Computed values

Within DFT (PBEsol), triclinic cupric tungstate is found to have an atomic volume of 11 Å3/atom. In the lab, it shows a volume of 11.10 Å³/atom (diffraction).
Within r2SCAN meta-GGA, greigite (Fe3S4) (Fd-3m) is found to have an atomic volume of 17 Å3/atom. Measurements on it find a volume of 17.20 Å³/atom (diffraction).
Ga2HfCl6 (Fm-3m) was studied in r²SCAN+rVV10, where its atomic volume equals 26 Å3/atom.
Within r2SCAN meta-GGA, cubic MnAcO3 (Pm-3m) is found to have an atomic volume of 12 Å3/atom.
Within r²SCAN+rVV10, Cs3As5O9 (P31m) is found to have an atomic volume of 22 Å3/atom. When it is measured, the volume is 21.95 Å³/atom (diffraction).
triclinic cupric dichromate (P1) was studied in r²SCAN+U, where its atomic volume equals 13 Å3/atom.
Within DFT (PBE), cubic Mg3Ag4Sn (Im-3m) is found to have an atomic volume of 19 Å3/atom.
orthorhombic Mn2FeAsO8 (Immm) was studied in r²SCAN+U, where its atomic volume equals 10 Å3/atom.